Calculated properties

When SrC$_2$ (P4$_2$/mnm) is calculated with DFT (LDA) (remark: without LO-TO splitting), the ω$_{max}$(Γ) is 1942 1/cm. In experiments on SrC2 (I4/mmm), the highest zone-centre phonon is 1850 cm⁻¹ (powder).
We ran DFT (PBEsol) on Zr$_2$RuSi$_2$ (Immm) (+1% strain applied along the [001] axis) (remark: without LO-TO splitting) and found that its ω$_{max}$(Γ) is 448 1/cm.
When Be$_3$MgS$_3$Se (P3m1) is calculated with DFT (PBEsol) (remark: without LO-TO splitting), the ω$_{max}$(Γ) is 629 1/cm.
We ran PET-OMat-S (machine-learned potential) on AlW$_2$Mo$_5$ (I4/mmm) (remark: without LO-TO splitting) and found that its ω$_{max}$(Γ) is 317 1/cm.
We ran hybrid DFT (HSE06) on Mg$_2$Sn$_2$P$_3$As (C2) (+1.5% equibiaxial strain in (001)) (remark: without LO-TO splitting) and found that its ω$_{max}$(Γ) is 352 1/cm.
When Cs$_6$OTe$_2$ (P$\bar{3}$m1) is calculated with r2SCAN+D3(BJ) (remark: without LO-TO splitting), the ω$_{max}$(Γ) is 224 1/cm.
When B2 RuAl (Pm-3m) (+4.5% shear strain between [001] and [110]) is calculated with PET-MAD-S 1.6 (machine-learned potential) (remark: without LO-TO splitting), the ω$_{max}$(Γ) is 354 1/cm.
We ran WC on K$_4$H$_2$ClBr (P2/m) (under 6 GPa pressure) (remark: without LO-TO splitting) and found that its ω$_{max}$(Γ) is 828 1/cm.
We ran DFT (r2SCAN) on ordered Cs1.5Rb0.5LiP (Pm, monoclinic) (remark: without LO-TO splitting) and found that its ω$_{max}$(Γ) is 507 1/cm.
When MgCdSi$_2$P$_4$ (I$\bar{4}$) is calculated with hybrid DFT (HSE06) (remark: without LO-TO splitting), the ω$_{max}$(Γ) is 492 1/cm.
When tolovkite (IrSbS) (P213) is calculated with DFT (PBEsol) (remark: without LO-TO splitting), the ω$_{max}$(Γ) is 355 1/cm.
We ran hybrid DFT (HSE06) on MnTe (P63mc) (on the lattice of CdTe) (remark: without LO-TO splitting) and found that its ω$_{max}$(Γ) is 166 1/cm. In experiments on MnTe (F-43m), the highest zone-centre phonon is 190 cm⁻¹ (film, 17 K, Raman scattering).